Computed values

intermetallic Hf₄MnRh₃ in P4/mmm, uniaxial [110] strain of +1.6% by r2SCAN-L → mean density of states in a window of roughly ±0.2 eV centred on E_F 0.589 states/eV per atom
AmI2 in P21/c by WC → magnetic moment per atom 2.3 μB/atom
NbW3S3Se5 in P3m1, -2% biaxial strain in the (0001) plane by rev-vdW-DF2 → atomic volume 19 A^3/atom
Cs2TlAlCl6 in Fm-3m by vdW-DF2 → G_Hill 9.30 GPa, Young's modulus (Voigt–Reuss–Hill average) 25.15 GPa, elastic stiffness c11 55.76 GPa, elastic stiffness c12 14.45 GPa, elastic stiffness c44 5.09 GPa
Magnéli phase V₈O₁₅, uniaxial [010] strain of +2.25% by DFT-r2SCAN → atomic volume 10 A^3/atom [measured: unstrained V8O15 (P-1): volume 9.90 Å³/atom (diffraction)]
Cd₂Zn₃S₂Te₃ in R3m, (0001)-plane biaxial strain: -2% by DFT-r2SCAN → calculated E_g 0.3 eV
SnHfMoS₆ (tin hafnium molybdenum sulfide) in P3m1, at a pressure of 6 GPa by r2SCAN+rVV10 → lattice parameter a 3.457 angstrom, unit-cell parameter c 16.36 angstrom, mass per unit volume 5.741 g/cm3, mean distance to the closest neighbouring atom 2.480 angstrom, minimum distance from Hf to its nearest neighbors 2.492 angstrom, maximum first-shell bond length around hafnium 2.494 angstrom
intermetallic Co₂Sn₃ in C2/m by DFT-r2SCAN → shortest interatomic distance involving Sn 2.393 angstrom